Benchmark for columbite-type MgNb2O6

Formation energy
- calculated, DFT (PBE): -2.731 eV/atom
- calculated, PBE0: -2.855 eV/atom
- calculated, HSE06+D3: -2.826 eV/atom
- calculated, DFT (PBEsol): -2.797 eV/atom
- calculated, r2SCAN+D3: -3.008 eV/atom
- calculated, r2SCAN+D4: -3.041 eV/atom
- calculated, r2SCAN+rVV10: -3.039 eV/atom
- calculated, B3LYP: -3.036 eV/atom
- calculated, DFT-LDA: -3.069 eV/atom
- calculated, r2SCANh: -3.008 eV/atom
- calculated, MACE-MPA-0 (machine-learned potential): -2.816 eV/atom
- calculated, HSE06 hybrid DFT: -2.833 eV/atom
- calculated, r2SCAN meta-GGA: -2.993 eV/atom
- calculated, revPBE+D3: -2.643 eV/atom
- expt.: -2576 kJ/mol, or -2.966 eV/atom (formation enthalpy, powder, DSC heat of reaction of MgO with Nb2O5)

Static dielectric constant
- calculated, revPBE+D3: 22.9
- calculated, r2SCANh: 21.1
- calculated, PBE0: 21.6
- calculated, r2SCAN+D3: 21.2
- calculated, r2SCAN meta-GGA: 21.7
- calculated, PBE+D3: 22.8
- calculated, r2SCAN+rVV10: 21.2
- calculated, revPBE: 26
- calculated, B3LYP: 22.7
- calculated, DFT (PBEsol): 22.24
- calculated, HSE06 hybrid DFT: 21.7
- calculated, DFT-LDA: 20.9
- calculated, BLYP: 25.1
- calculated, DFT (PBE): 24.3
- expt.: 21.7 (powder, microwave dielectric measurement)
- expt.: 21.4 (ceramic, microwave frequency)

Density
- calculated, DFT (PBEsol): 5.011 g/cm³
- calculated, r2SCAN+rVV10: 5.02 g/cm³
- calculated, HSE06 hybrid DFT: 5 g/cm³
- calculated, HSEsol: 5.11 g/cm³
- calculated, PBE0: 5 g/cm³
- calculated, r2SCAN meta-GGA: 4.98 g/cm³
- expt.: 5.04 g/cm³ (columbite)

Band gap
- calculated, GW (G₀W₀@r2SCAN): 5.56 eV
- calculated, r2SCAN+rVV10: 4.11 eV
- calculated, HSE06 hybrid DFT: 5.20 eV
- calculated, DFT (PBEsol): 3.65 eV
- calculated, WC: 3.57 eV
- calculated, r2SCAN meta-GGA: 4.11 eV
- calculated, HSE06+D3: 5.32 eV
- calculated, DFT (PBE): 3.64 eV
- calculated, evGW0: 5.86 eV
- calculated, DD-RSH-CAM with spin-orbit coupling: 6.35 eV
- calculated, PBE+D3: 3.67 eV
- calculated, DFT-LDA: 3.68 eV
- calculated, HSEsol: 5.30 eV
- calculated, PBE0: 6.07 eV
- expt.: 4.2 eV (optical gap, single crystal, 15 K, optical absorption edge)

Volume
- calculated, DFT (PBE): 11.68 Å³/atom
- calculated, HSEsol: 11.05 Å³/atom
- calculated, DFT (PBEsol): 11.27 Å³/atom
- calculated, HSE06 hybrid DFT: 11.3 Å³/atom
- calculated, PBE0: 11.3 Å³/atom
- calculated, r2SCAN+D3: 11.23 Å³/atom
- calculated, SevenNet-0 (machine-learned potential): 11.86 Å³/atom
- calculated, DFT-LDA: 10.95 Å³/atom
- calculated, PBE+D3: 11.41 Å³/atom
- calculated, revPBE: 11.94 Å³/atom
- calculated, r2SCAN+D4: 11.27 Å³/atom
- calculated, r2SCAN meta-GGA: 11.35 Å³/atom
- calculated, revPBE+D3: 11.39 Å³/atom
- calculated, RPBE: 12.03 Å³/atom
- expt.: 11.31 Å³/atom (diffraction)